First-principles data

magnesium metaniobate (P42/mnm, No. 136) was studied in DFT-r2SCAN, where its calculated least direct gap equals 2.66 eV. Measurements on MgNb2O6 (Pbcn) find an optical gap of 4.2 eV (single crystal, 15 K, optical absorption edge).